Experiment gives C10H12N2O4 (P-1) a volume of 9.23 Å³/atom (294 K, diffraction). Within HSE06+D3(BJ), C₁₀H₁₂N₂O₄ (No. 2) is found to have a volume per atom of 9 Å3/atom.
Within r²SCAN, Hg₄PbTe₅ (No. 166) (remark: doubtful) is found to have a DOS within ~0.2 eV of EF of 0.437 states/eV per atom.
K₂S₃ (No. 36) (under uniaxial strain of +1.6% in the [100] direction) was studied in SevenNet-0+D3(BJ) (machine-learned potential), where its strain energy equals 0.275 meV atom⁻¹ and its uniaxial stress σ (positive in tension) equals 0.174 GPa.
Ge₂Hf₃Ni₃Si (No. 189) (biaxial ε∥ = +3.6%, (101̄0) plane) was studied in MS-B86bl, where its calculated band gap Eg equals 0.0 eV.
D019 InNi₃ (biaxial ε∥ = +4.5%, (0001) plane) was studied in GGA-PBEsol, where its DOS within ~0.2 eV of EF equals 1.103 states/eV per atom, its DOS spin polarization near EF equals -23.95 %, its maximum site-projected spin moment equals 0.134 μ_B, its strain energy equals 38.45 meV atom⁻¹ and its direction-averaged in-plane stress σip (positive for tension) equals 9.865 GPa.
CoNbZn₂ (No. 123) was studied in DFT-LDA, where its volume per atom equals 13 Å3/atom.
Within PBEsol+DMFT, As₂Cu₃O₈ (No. 2) (under uniaxial strain of -2.25% in the [100] direction) (remark: not the ground state) is found to have a max. long-lived d moment (PM state) of 0.893 μ_B and an instantaneous d-shell moment (maximum over sites) of 0.955 μ_B.
Within GGA-PBEsol, MoTiCSi (R3m) (at 1.5 GPa) is found to have a DOS within ~0.2 eV of EF of 0.787 states/eV per atom and an average Fermi velocity of 3.524 10⁵ m/s.